Crystal & Symmetry & Case & Theory & Remark & Result & experimental value \\
\hline
monoclinic In$_2$Ga$_3$P$_3$As$_2$ & Cm & (100) in-plane biaxial strain of -0.75% & DFT (PBE) & - & elastic strain energy 1.205 meV per atom; average in-plane normal stress (+ tensile, − compressive) -1.001 GPa & - \\
orthorhombic Cu$_6$SbAsSe$_8$ & Amm2 & (001) in-plane biaxial strain of -0.75% & PET-OMat-S (machine-learned potential) & - & elastic strain energy 0.526 meV per atom; average in-plane normal stress (+ tensile, − compressive) -0.480 GPa & - \\
orthorhombic magnesium fluoride (MgF$_2$) & Pbcn & - & PBE+D3(BJ) & doubtful & hole eff. mass (directional harmonic avg.) 2.362 m_e & - \\
cubic lithium bismuthide & Fm-3m & - & PBE0@PBE & - & computed lowest direct band-gap energy E$_{dir}$ 2.357 eV & - \\
rhombohedral GaAl$_2$B$_2$N$_5$ & R3m & uniaxial strain ε = -1.2% along [0001] & DFT (PBE) & - & static dielectric constant 11.3 & - \\
hexagonal LiNa$_2$CuTe$_2$ & P-6m2 & using the LiNa$_2$CuSe$_2$ cell parameters & HSEsol & - & computed lowest direct band-gap energy E$_{dir}$ 2.500 eV & - \\
monoclinic InGa$_2$N$_2$As & Cm & - & PET-MAD-S 1.6 (machine-learned potential) & - & Hill shear modulus 56.98 GPa; isotropic Young's modulus in the Voigt–Reuss–Hill (VRH) scheme 147.3 GPa; Hill-averaged Poisson ratio 0.292; calculated Vickers hardness (empirical relation) 8.604 GPa; speed of sound (longitudinal, polycrystalline) 5.595 km s⁻¹; polycrystalline transverse sound velocity 3.030 km s⁻¹ & - \\
monoclinic ScGaSi$_2$O$_7$ & C2 & using the ScInSi$_2$O$_7$ cell parameters & DFT (PBEsol) & - & average nearest-neighbor distance ⟨d$_{NN}$⟩ 1.734 Å; mean Ga-site bond distance (CN = 6) 2.076 Å & - \\
hcp zirconium & - & - & DFT (r2SCAN) & - & mean atomic volume 23.5 Å³ per atom & volume = 23.28 Å³/atom (diffraction) \\
rhombohedral ZrSn$_3$S$_8$ & R-3m & - & PET-OMat-S+D3(BJ) (machine-learned potential) & - & mean atomic volume 23.0 Å³ per atom & - \\
orthorhombic AlB$_2$Sb$_3$ & Amm2 & - & DFT-LDA & doubtful: it includes the strain energy of another functional's geometry & formation energy 0.83 eV per atom & - \\
hexagonal La$_5$In$_3$ & P6$_3$/mcm & - & PET-OMAD-S (machine-learned potential) & doubtful: it relaxed to a cell whose proportions differ from the given one's by over 8%; without LO-TO splitting & highest phonon wavenumber at q = 0 (without LO–TO splitting) 116 cm⁻¹ & - \\
In4TeSeS2 & P3m1 & +3% biaxial strain in the (0001) plane & PBE+D3(BJ) & - & elastic strain energy 10.73 meV per atom; average in-plane normal stress (+ tensile, − compressive) 1.885 GPa & - \\
tetragonal CdZnS$_2$ & P-4m2 & -4.5% biaxial strain parallel to (001), zero out-of-plane strain & hybrid DFT (HSE06) & - & computed electronic band gap 2.38 eV & - \\
trigonal CsRbTiF$_6$ & P3m1 & - & PBE0 & - & computed electronic band gap 7.92 eV & - \\
monoclinic SnSi$_5$Ge$_6$ & Cm & - & AM05 & doubtful: it includes the strain energy of another functional's geometry & formation energy 0.04 eV per atom & - \\